Simulation summary

PBE+D3(BJ) run on BaAlSi (P-6m2), on the lattice of BaAlGe finished: bulk elastic modulus = 43 GPa
DFT-PBEsol run on LiAsO₃ (R3̄c, #167) finished: bulk elastic modulus = 46 GPa
DFT-PBEsol run on Ga₄As₃Sb (P3m1, #156) finished: bulk elastic modulus = 63 GPa
DFT-PBE run on rocksalt NaF finished: bulk elastic modulus = 46 GPa [measured: bulk modulus = 46.5 GPa (NaCl structure, 298 K, adiabatic)]
PET-OMAD-S (machine-learned potential) run on alpha-AgGaO₂ (R3̄m, #166) finished: bulk elastic modulus = 148 GPa [measured: bulk modulus = 169 GPa (3-layer polytype, powder, synchrotron XRD to 9.7 GPa)]
DFT-PBEsol run on zincblende BeS, under uniaxial strain of +1% in the [110] direction finished: bulk elastic modulus = 96 GPa [measured: unstrained BeS (F-43m): bulk modulus = 105 GPa]
DFT-PBEsol run on zincblende BN, under uniaxial strain of +1.2% in the [001] direction finished: bulk elastic modulus = 375 GPa [measured: BN (zincblende, F-43m): bulk modulus = 387 GPa (X-ray diffraction under pressure)]
DFT (LDA) run on Nb₂CN (P4/mmm, #123) finished: bulk elastic modulus = 342 GPa
PET-OMAD-S (machine-learned potential) run on half-Heusler ScAuSn finished: bulk elastic modulus = 94 GPa
DFT-PBEsol run on 2H-GaSb finished: bulk elastic modulus = 51 GPa [measured: GaSb (zincblende, F-43m): bulk modulus = 58 GPa (low-temperature limit)]
DFT-PBEsol run on Ga₂AlSbAs₂ (I4̄m2, #119) finished: bulk elastic modulus = 63 GPa
MACE-MPA-0 (machine-learned potential) run on RhIrAl₂ (P4/mmm, #123) finished: bulk elastic modulus = 231 GPa
PET-OMAD-S (machine-learned potential) run on cubic Laves phase YAl₂ finished: bulk elastic modulus = 74 GPa [measured: bulk modulus = 80 GPa]
MACE-MPA-0 (machine-learned potential) run on MoRuNiAl (P4mm, #99) finished: bulk elastic modulus = 194 GPa
DFT-PBEsol run on antiperovskite La₃InN (Pm3̄m, #221) finished: bulk elastic modulus = 72 GPa
PET-MAD-S 1.6 (machine-learned potential) run on HfTa3C4 (P4/mmm) finished: bulk elastic modulus = 245 GPa
PET-OMAD-S (machine-learned potential) run on corundum-type Ga₂O₃ finished: bulk elastic modulus = 211 GPa [measured: bulk modulus = 220 GPa (powder, synchrotron X-ray diffraction in a diamond-anvil cell)]
PET-OMAD-S (machine-learned potential) run on B2 TiRu (Pm-3m) finished: bulk elastic modulus = 206 GPa
DFT-PBEsol run on CdZnS₂ (R3m, #160) finished: bulk elastic modulus = 68 GPa
DFT-PBEsol run on OsO₂ (P4₂/mnm, #136) finished: bulk elastic modulus = 315 GPa
PET-OMat-S (machine-learned potential) run on half-Heusler TaCoSn finished: bulk elastic modulus = 166 GPa
DFT (LDA) run on GaBP₂ (P3m1, #156) finished: bulk elastic modulus = 116 GPa
DFT-PBEsol run on Mg₄Ag₄Sb₃As (P4̄3m, #215) finished: bulk elastic modulus = 69 GPa
DFT-PBEsol run on NiGa (R-3m) finished: bulk elastic modulus = 177 GPa
PET-OMAD-S (machine-learned potential) run on delafossite YCuO₂ (R3̄m, #166) finished: bulk elastic modulus = 124 GPa
DFT (LDA) run on rock-salt SrO (Fm-3m) finished: bulk elastic modulus = 105 GPa [measured: bulk modulus = 91.2 GPa]
vdW-DF-C09 run on PbAg₂S₂ (P3̄m1, #164) finished: bulk elastic modulus = 73 GPa
PET-OMAD-S (machine-learned potential) run on ZrGeO₄ (I4₁/a, #88) finished: bulk elastic modulus = 218 GPa [measured: bulk modulus = 238 GPa]
DFT-PBEsol run on TlYS₂ (R3̄m, #166) finished: bulk elastic modulus = 52 GPa
PET-OMAD-S (machine-learned potential) run on ZrPd₂ (I4/mmm, #139) finished: bulk elastic modulus = 153 GPa
DFT-r2SCAN run on rocksalt YAs finished: bulk elastic modulus = 82 GPa
DFT-r2SCAN run on β-LiAl (Fd3̄m, #227) finished: bulk elastic modulus = 50 GPa